{"compound": "TaNb2C3", "space_group": "Immm", "system": "+1% biaxial strain in the (001) plane", "method": "DFT (PBE)", "V/N [A^3/atom]": 11}
{"compound": "Co5MnO12", "space_group": "C2/m", "method": "PBE+D3(BJ)", "electronic density of states near the Fermi level (within about 0.4 eV) [states/eV per atom]": 0.728, "spin polarization near E_F [%]": -58.78}
{"compound": "Fe3Sn", "space_group": "Fm-3m", "experimental value": "Fe3Sn (P63/mmc): saturation moment per atom 1.7 μB (single crystal, 2 K, SQUID magnetometry)", "method": "DFT-LDA", "magnetization M [μB/atom]": 1.6}
{"compound": "Sb2Al2P3As", "space_group": "Amm2", "method": "revPBE+D3(BJ)", "calculated bandgap [eV]": 0.0}
{"compound": "BAl2N3", "space_group": "P3m1", "method": "GW (G0W0@PBE)", "calculated bandgap [eV]": 4.4}
{"compound": "HfPtS2Se2", "system": "2D slab, +0.8% biaxial strain in its plane", "method": "DFT-LDA", "remark": "doubtful", "ionisation energy [eV]": 6.0}
{"compound": "CdHgTe2", "space_group": "P3m1", "system": "-3% uniaxial strain along [11-20]", "method": "Stillinger-Weber (force field)", "lowest ω_opt(Γ) (< 0 if imaginary) [cm-1]": 44.81}
{"compound": "CoNiB2", "space_group": "Amm2", "system": "+3% biaxial strain in the (001) plane", "method": "revPBE", "electronic density of states near the Fermi level (within about 0.2 eV) [states/eV per atom]": 0.540, "avg. Fermi velocity v_F [10⁵ m/s]": 3.117}